[r2SCAN+rVV10] Fr6OTe2 (P-3m1): volume = 44 Å³/atom
[DFT-r2SCAN] Ga2Ru3Zr (P4/mmm): volume = 15 Å³/atom
[r2SCAN+rVV10] Ba2TeSe2 (I4/mmm): volume = 34 Å³/atom
[r2SCAN+rVV10] H5IO6 (P2_1/c): volume = 9 Å³/atom [observed: volume = 9.30 Å³/atom (diffraction)]
[r2SCAN+rVV10] InZn4Se5 (R3m): volume = 24 Å³/atom
[r2SCAN+rVV10] C12H14F3NO4SSn (P-1): volume = 10 Å³/atom
[r2SCAN+U+rVV10] Fe2RbBr8 (C2/m): volume = 34 Å³/atom
[r2SCAN+U] CeLiCs2I6 (Fm-3m): volume = 45 Å³/atom
[DFT-r2SCAN] Sn2AuAgSc2 (Pm): volume = 23 Å³/atom
[DFT-r2SCAN] Cu3TeS3F (R3m): volume = 18 Å³/atom
[DFT-r2SCAN] Tl3La5 (I4/mcm): volume = 33 Å³/atom
[DFT-r2SCAN] Cu4Pt5Fe (P4/mmm): volume = 14 Å³/atom